First-principles data

* InAl2P2As (space group I-4m2): PBEsol C13 57.79 GPa, C33 107.8 GPa, C44 50.69 GPa, ν_VRH 0.280, theoretical Vickers hardness (Hv, empirical model) 5.858 GPa, polycrystalline longitudinal sound velocity 5.850 km/s
* K3AlGa2Sb3H3 (space group Cm): LDA (remark: doubtful) hole conductivity effective mass (directional harmonic mean) 0.165 m_e
* CdNbPd2 (space group P4/mmm): SevenNet-0 (machine-learned potential) polycrystalline shear modulus in the Voigt-Reuss-Hill approximation 24.81 GPa, E_Hill 70.25 GPa, C11 146.9 GPa, C12 123.8 GPa, C13 139.0 GPa, C33 187.1 GPa
* CdHgS2 (space group P3m1), superlattice with 1/1 periodicity: PBEsol lattice thermal conductivity (κxx + κyy + κzz)/3 at 300 K 2.833 W m⁻¹ K⁻¹, κ_lat ⊥ c at 300 K 3.135 W m⁻¹ K⁻¹, mean κ_lat of the monoisotopic crystal at T = 300 K 2.874 W m⁻¹ K⁻¹
* Ru2NiAl3 (space group P-3m1), under 2.5 GPa pressure: PBEsol near-Fermi-level density of states (DOS, window half-width ≈ 0.2 eV) 0.230 states/eV per atom
* Ni3Rh (space group Pm-3m): RPA@PBEsol (remark: doubtful: it includes the strain energy of another functional's geometry) formation energy from the elements 0.01 eV per atom
* BiRhBr6 (space group C2): r2SCAN (remark: doubtful: it includes the strain energy of another functional's geometry) formation energy from the elements -0.81 eV per atom
* NiRh4Al5 (space group P4/m): LAK near-Fermi-level density of states (DOS, window half-width ≈ 0.2 eV) 0.365 states/eV per atom
* Cu2Te2S (space group C2/m), +1.5% biaxial strain in the (001) plane: r2SCAN (remark: without LO-TO splitting) highest Γ-point phonon frequency 267 1/cm
* copper aluminum selenide (space group P4_2/m): SOGGA V/N 23.9 Å3/atom [measured: CuAlSe2 (I-42d): volume 21.54 Å³/atom (diffraction)]
* gallium monosulfide (space group R-3m): r2SCAN+D3(BJ) lowest optical-branch frequency at the BZ center (negative for an imaginary mode) 75.92 1/cm, lattice thermal conductivity (κxx + κyy + κzz)/3 at 300 K 23.29 W m⁻¹ K⁻¹, κ_lat ⊥ c at 300 K 33.76 W m⁻¹ K⁻¹, mean κ_lat of the monoisotopic crystal at T = 300 K 24.57 W m⁻¹ K⁻¹ [measured: GaS (P63/mmc): thermal conductivity 10 W/(m K) (single crystal, in the basal plane, 295 K, steady-state heat flow)]
* CoPdNi4 (space group P3m1), [11-20] axis strained uniaxially by +1.2%: r2SCAN magnetic moment per atom 0.86 μB per atom
* SnGeBi2Te5 (space group R3m), [1-100] axis strained uniaxially by +2.4%: vdW-DF3-opt1 V/N 32.7 Å3/atom
* RaTiO3 (space group Pm-3m): OFR2 calculated Eg (direct) 1.825 eV
* HfNbSi2As2 (space group P4mm): r2SCAN near-Fermi-level density of states (DOS, window half-width ≈ 0.2 eV) 0.250 states/eV per atom, unscreened plasma energy averaged over polarisation directions 3.701 eV, free-carrier plasma energy in the ab plane 4.288 eV, unscreened plasma frequency along c 2.079 eV, orientation-averaged ρλ product 21.76 10⁻¹⁶ Ω m², basal-plane ρλ 16.43 10⁻¹⁶ Ω m²
* MgZnO2 (space group R-3m): PET-MAD-S 1.6 (machine-learned potential) lattice thermal conductivity (κxx + κyy + κzz)/3 at 300 K 11.73 W m⁻¹ K⁻¹, κ_lat ⊥ c at 300 K 12.37 W m⁻¹ K⁻¹, lattice thermal conductivity in the c direction at 300 K 10.46 W m⁻¹ K⁻¹, mean κ_lat of the monoisotopic crystal at T = 300 K 12.04 W m⁻¹ K⁻¹
* Nb4V2Cu3Au (space group Amm2): PBEsol (remark: doubtful: it relaxed to a cell whose proportions differ from the given one's by over 8%) transverse elastic wave velocity in the polycrystal 2.437 km/s, θD from elastic constants 332.4 K
* GaAl3Sb3As (space group Pm): r2SCAN average electron effective mass 0.09 m_e
* LiTiRuSb (space group F-43m): PBEsol C44 90.64 GPa, ν_VRH 0.301, polycrystalline longitudinal sound velocity 5.633 km/s, transverse elastic wave velocity in the polycrystal 3.004 km/s, θD from elastic constants 405.7 K
* MgCu2SiS2Se2 (space group C2): PBEsol bulk modulus B0 76 GPa
* Mo4MgGeC2 (space group P-6m2): PBEsol V/N 13.6 Å3/atom
* BeMg3S2Te2 (space group R3m): r2SCAN average electron effective mass 0.27 m_e
* ZnGa6SiN8 (space group P-42m): PET-MAD-S 1.6 (machine-learned potential) V/N 11.1 Å3/atom
* Ca2PdPtGa4Sn2 (space group Amm2): HSE06 V/N 21.3 Å3/atom